First-principles data

According to DFT-LDA, a 2D sheet of Ge<sub>2</sub>NBr (space group Pmn2<sub>1</sub>, orthorhombic) (thickness of 2 layers) (remark: doubtful) has a hole effective mass (harmonic mean over directions) of 0.480 m_e.

At the GGA-PBE level, a (010)-oriented ZrTiW<sub>2</sub>N<sub>2</sub> surface (space group Amm2, orthorhombic) (14.1 Å thick layer) (remark: doubtful: the cells may differ in a second way, such as a distortion that only some of them made, so their differences needn't come from the stated change) shows a work function φ of 4.21 eV.

In experiments on NbIrSi (Pnma), the volume is 14.76 Å³/atom (diffraction). At the PET-OMAD-S (machine-learned potential) level, NbIrSi (space group Pnma) shows an average volume per atom of 14.6 Å^3/atom.

At the MACE-MPA-0 (machine-learned potential) level, Mg<sub>2</sub>Co (space group P6<sub>2</sub>22, hexagonal) shows an average volume per atom of 17.2 Å^3/atom.

At the r²SCAN level, a 2D sheet of chromic chloride shows a highest spin moment of any atom of 2.788 μB.

At the GGA-PBE level, PbSnTe<sub>2</sub> (space group R-3m, rhombohedral) shows an average volume per atom of 33.9 Å^3/atom.

At the PET-MAD-S 1.6 (machine-learned potential) level, a neutral vacant tellurium site (Va<sub>Te</sub>) (next to 3 Sb) in ScGe<sub>2</sub>SbTe<sub>5</sub> (space group P3m1, trigonal) (relative to the pure elements, supercell of 36 atoms) (remark: doubtful: it includes the strain energy of another functional's geometry) shows a defect formation enthalpy ΔH<sub>f</sub> of 1.31 eV.

According to GGA-PBE, the (010) surface of PdNiGeSi (space group Pmn21) (5.5 Å film) has an average DOS within approximately ±0.2 eV of the Fermi level of 0.584 states/eV per atom.

At the optB88-vdW level, weberite Na<sub>2</sub>NiGaF<sub>7</sub> (remark: not the ground state; doubtful: it includes the strain energy of another functional's geometry) shows a formation energy per atom of -2.65 eV per atom.

According to r²SCAN, Ta<sub>2</sub>NbGe<sub>6</sub> (space group C222, orthorhombic) (remark: doubtful: it includes the strain energy of another functional's geometry) has a formation energy per atom of -0.23 eV per atom.

According to MS2, a (11-20)-oriented Pb<sub>2</sub>SSe surface (space group R-3m, rhombohedral) (8.6 Å thick layer) has an EA of 3.34 eV.

At the GGA-PBEsol level, In substituting for Si (site 2 of 2) in Y2Si2O7 (space group P21/m) (1 in 8) shows a lattice parameter a of 5.095 angstrom, a lattice constant b of 8.053 angstrom, a c of 7.371 angstrom, an average nearest-neighbor distance at the 4-coordinate dopant site of 2.017 angstrom and a relative variation of the volume per atom of 1.925 %.

At the r²SCAN+rVV10 level, a (111)-oriented cubic dimagnesium stannide surface (11.8 Å thick layer) (remark: doubtful: it includes the strain energy of another functional's geometry) shows a specific surface energy of 0.60 J/m2.

At the r²SCAN level, a (001)-oriented LaNiBN surface (space group P4/nmm, tetragonal) (7.4 Å thick layer) shows a specific surface energy of 0.96 J/m2.

Experiment gives GaAlO3 (alloy, R-3c) a band gap of 6.45 eV (film, XPS energy-loss onset). At the GGA-PBEsol level, substitutional mercury on the aluminum site (Hg<sub>Al</sub>) in GaAlO<sub>3</sub> (space group R32, rhombohedral) (on 1 of 8 sublattice sites) shows a calculated max. energy gap near E<sub>F</sub> of 2.666 eV and a calculated electronic gap between occupied and empty levels of 0.000 eV.

Experiment gives SnO2 (Pbcn) a band gap of 3.74 eV (film, optical transmission). At the HSE level, a (010)-oriented alpha-PbO2-type tin(IV) oxide surface (space group Pbcn, orthorhombic) (11.7 Å thick layer) shows a calculated minimum direct band gap of 2.534 eV.

According to GGA-PBEsol, copper(II) aluminate (space group Fd-3m, cubic) has a highest spin moment of any atom of 0.628 μB.

Measurements on CsCdBr3 (P63/mmc) find an optical gap of 4.1 eV (experimental value quoted from earlier work). According to revPBE, hexagonal cesium cadmium tribromide has a calculated minimum direct band gap of 3.179 eV.

Measurements on bulk PbTe (rocksalt, Fm-3m) find a smallest direct gap of 0.32 eV (300 K). According to r²SCAN+rVV10, the (110) surface of rock-salt PbTe (space group Fm-3m) (18.2 Å film) has a calculated minimum direct band gap of 0.959 eV.

According to GGA-PBE, a (010)-oriented YCoC<sub>2</sub> surface (space group Amm2, orthorhombic) (4.5 Å thick layer) has a work function φ of 3.99 eV.

According to HSE06@PBE, a slab model of the (110) surface of cadmium(II) telluride (thickness ~9 Å, S replacing the outermost Te atoms) has a valence band maximum below the vacuum level of 5.95 eV.

When HfTiO4 (Pbcn) is measured, the density is 7.21 g/cm³. At the GGA-PBE level, hafnium titanate (space group P2<sub>1</sub>/c, monoclinic) shows a lattice parameter a of 5.651 angstrom, a lattice constant b of 4.768 angstrom, a c of 5.667 angstrom, a density of 6.887 g/cc, a ⟨d<sub>NN</sub>⟩ of 1.986 angstrom and an angle between the a and c axes of the conventional cell of 113.5 °.

According to GGA-PBEsol, substitutional phosphorus on the selenium site (P<sub>Se</sub>) (next to 3 Mg and 1 Zn) in MgZnSe<sub>2</sub> (space group R3m, rhombohedral) (P doping level: 12.5%) has a lattice parameter a of 4.044 angstrom, a c of 20.34 angstrom, an average nearest-neighbor distance at the 4-coordinate dopant site of 2.440 angstrom and a relative variation of the volume per atom of -0.965 %.

According to MEAM (force field), FeCo6 (space group R-3m) has a lowest optical phonon frequency at Γ (imaginary shown as negative) of 65.94 1/cm.

At the GGA-PBEsol level, a (001)-oriented rutile zinc(II) fluoride surface (6.3 Å thick layer) shows an EA of 4.31 eV.

According to HSE, a 2D sheet of VCrCl<sub>6</sub> has a total magnetic moment per atom of 0.62 μ_B/atom.

At the DFT-LDA level, a 2D sheet of MoSeTe (space group R3m, rhombohedral) (thickness of 2 layers) (remark: doubtful) shows an EA of 5.09 eV.

According to GGA-PBEsol, a (110)-oriented Li<sub>2</sub>ScAg<sub>2</sub> surface (space group C2/m, monoclinic) (3.5 Å thick layer) has a ⟨d<sub>NN</sub>⟩ of 2.629 angstrom, a z<sub>max</sub> − z<sub>min</sub> of the slab's atomic positions of 3.931 angstrom and a shortest interatomic distance of 2.574 angstrom.

At the PBE+D3(BJ) level, a 2D sheet of WSeTe (space group Pm, monoclinic) (layer number N = 1) shows an EA of 3.51 eV.

At the GGA-PBE level, a (110)-oriented fluorite-type lutetium dihydride surface (space group Fm-3m, cubic) (7.0 Å thick layer) shows an average DOS within approximately ±0.2 eV of the Fermi level of 0.252 states/eV per atom.

When TaVO5 (Pnma) is measured, a = 11.86, b = 5.516, c = 6.928 Å (diffraction, on the paper's own axes). According to GGA-PBEsol, TaVO<sub>5</sub> (space group Pnma, orthorhombic) has a lattice parameter a of 11.91 angstrom, a lattice constant b of 5.557 angstrom and a c of 6.987 angstrom.

At the optB88-vdW level, a (10-10)-oriented Ta<sub>2</sub>NbN<sub>3</sub> surface (space group P-62m, hexagonal) (18.0 Å thick layer) (remark: doubtful: it includes the strain energy of another functional's geometry) shows a specific surface energy of 3.52 J/m2.